When barium tin titanium oxide (Ba2SnTiO6) (space group Amm2) is calculated with MACE-MPA-0 (machine-learned potential), the mean atomic volume is 14 Å³/atom.
We ran PBE on Ta (space group Fm-3m) and found that its mean atomic volume is 19 Å³/atom. When Ta (P-421m) is measured, the volume is 18.41 Å³/atom (diffraction).